First-principles data

When VAg3Te4 (#215) is calculated with r²SCAN (remark: doubtful), the CBM effective mass is 3.16 m₀.
When ZnMg5 (#155) is calculated with r²SCAN, the density of states N(E) averaged over approximately EF ± 0.2 eV is 0.300 states/eV per atom, the ħω_p (directional average) is 6.480 eV, the basal-plane Drude plasma energy ħω_p is 6.157 eV, the free-carrier plasma energy in the c direction is 7.082 eV, the direction-averaged ρλ is 12.63 10⁻¹⁶ Ω m² and the bulk resistivity × MFP, basal plane is 13.72 10⁻¹⁶ Ω m².
We ran r²SCAN on Al4CdPdY2 (#38) and found that its density of states N(E) averaged over approximately EF ± 0.2 eV is 0.360 states/eV per atom.
When CrVO4-type VInO4 is calculated with WC, the calculated electronic band gap is 3.14 eV.
When Cd4MgSe3S2 (#5) is calculated with HSE06, the mean atomic volume is 26.9 Å^3/atom.
We ran PBEsol+D3(BJ) on GaInSe2 (#156) and found that its mean atomic volume is 25.0 Å^3/atom.
When InSc2Al (#123) is calculated with HSE06 (remark: doubtful: it includes the strain energy of another functional's geometry), the E_form is -0.49 eV per atom.
When Bi2O2Se (#139) (+3% shear strain between [001] and [110]) is calculated with PET-MAD-S 1.6 (machine-learned potential), the energy difference ΔE with respect to the unstrained lattice is 0.723 meV/atom and the shear component of the stress tensor is 0.423 GPa.
When PbGe9 (#8) is calculated with OFR2, the density of states N(E) averaged over approximately EF ± 0.2 eV is 0.047 states/eV per atom.
When Mg3Ti4 (#191) is calculated with SCAN, the E_form is 0.32 eV per atom.
When In2S2Se (#166) is calculated with LDA, the second-order elastic constant C44 is 17.86 GPa, the ν_VRH is 0.264 and the hole effective mass mh* harmonically averaged over directions is 0.844 m₀.
We ran HSE06+BSE on Rb4HClBr2 (#10) and found that its exciton binding energy (lowest direct state) is 1.364 eV, its first bright exciton energy EX is 3.315 eV and its BSE refractive index at 589 nm is 1.844.
When Ga2SrBa2 (#164) is calculated with vdW-DF3-opt2, the density of states N(E) averaged over approximately EF ± 0.2 eV is 0.773 states/eV per atom.
When half-Heusler RuZrTe (+0.8% uniaxial strain along [111]) is calculated with WC, the calculated minimum direct band gap is 1.101 eV.
We ran HISS on ScCo2Sn (Fm-3m) (at 15 GPa) and found that its density of states N(E) averaged over approximately EF ± 0.2 eV is 0.439 states/eV per atom, its spin polarisation of the electronic states near the Fermi level is -54.48 % and its largest local spin magnetic moment μ_spin is 1.739 Bohr magnetons. Experimentally, ScCo2Sn (Fm-3m) at ambient pressure has an ordered moment of 0.55 μB (for Co, magnetization at 5 K).
We ran MACE-MPA-0 (machine-learned potential) on CaCuAl6 (P4/mmm) (remark: without LO-TO splitting) and found that its maximum zone-center phonon frequency (no LO-TO splitting) is 374 cm^-1.